Calculated properties

| compound | symmetry | case | functional | V/N [Å³/atom] | observed |
|---|---|---|---|---|---|
| Sc2S | P4/nmm | - | DFT (r2SCAN) | 20.5 | - |
| CMoNRu | Amm2 | - | BEEF-vdW | 10.2 | - |
| Ag2In2Mg2Se5Te | P1 | - | HISS+SOC | 28.3 | - |
| GaIn3Se4 | R3m | +0.8% [11-20] uniaxial strain | HSE06+D3(BJ) | 27.0 | - |
| Zr2N | P-31m | - | r2SCAN+D3(BJ) | 15.8 | - |
| Cd3HgSe3Te3Zn2 | Cm | - | DFT (PBEsol) | 29.0 | - |
| AlCdSSb | R3m | - | DFT (LDA) | 25.9 | - |
| SiSn | Imm2 | -3% [001] uniaxial strain | SCAN+rVV10 | 27.8 | - |
| HgS5Zn4 | I-4m2 | - | r2SCAN+D4 | 20.5 | - |
| Br4LiNaSr | Cm | under an applied pressure of 1 GPa | WC | 28.5 | - |
| S3SeSnW | P3m1 | - | rev-vdW-DF2 | 21.4 | - |
| GaAl3Sb4 | Pmm2 | - | DFT (PBEsol) | 29.0 | - |
| LaRu3Ta2 | P4/mmm | - | OFR2 | 17.6 | - |
| Mo5Ti | Cmmm | - | WC | 15.4 | - |
| silicon(IV) bromide | I-42m | under an applied pressure of 4 GPa | HSE06+D3 | 27.1 | SiBr4 (P21/c) at ambient pressure: volume = 33.91 Å³/atom (147 K, diffraction) |
| aluminium nitride | - | -1% [0001] uniaxial strain | SCAN+rVV10 | 10.3 | unstrained AlN (P63mc): volume = 10.43 Å³/atom (diffraction) |
| digallium pentatelluride | I4/m | +0.75% [100] uniaxial strain | hybrid DFT (HSE06) | 32.9 | - |
| C6NbTa4Ti | C2/m | - | TM | 10.9 | - |
| SnSiO4 | P63 | - | hybrid DFT (HSE06) | 19.5 | - |
| LiRh2Zr | P4/mmm | - | HSE12s | 14.7 | - |
| HgSe | Pnma | - | r2SCAN+D3(BJ) | 27.7 | HgSe (F-43m): volume = 28.07 Å³/atom (diffraction) |
| Al3ScZn2 | P6/mmm | - | DFT (PBEsol) | 17.0 | - |
| HfSeTe | C2/m | under an applied pressure of 2 GPa | SCAN+rVV10 | 26.4 | - |
| Al2GaInN4 | I-4 | (001)-plane biaxial strain: +3% | MS0 | 12.0 | - |